Computed values

rutile SnO2 (P42/mnm), at 4.5 GPa | DFT-PBE | theoretical band-gap energy: 1.03 eV [experiment: SnO2 (rutile, P42/mnm) at ambient pressure: band gap 3.8 eV (powder, UV-vis-NIR diffuse reflectance)]
trigonal WAlN2 (P3m1), biaxially strained by -1.2% in the (0001) plane | AM05 | theoretical band-gap energy: 0.00 eV
orthorhombic Hf2TiCN2 (Imm2) | PW91 | theoretical band-gap energy: 0.00 eV
tetragonal PtCo2Al6 (P4/mmm), under an applied pressure of 4 GPa | DFT-r2SCAN | theoretical band-gap energy: 0.00 eV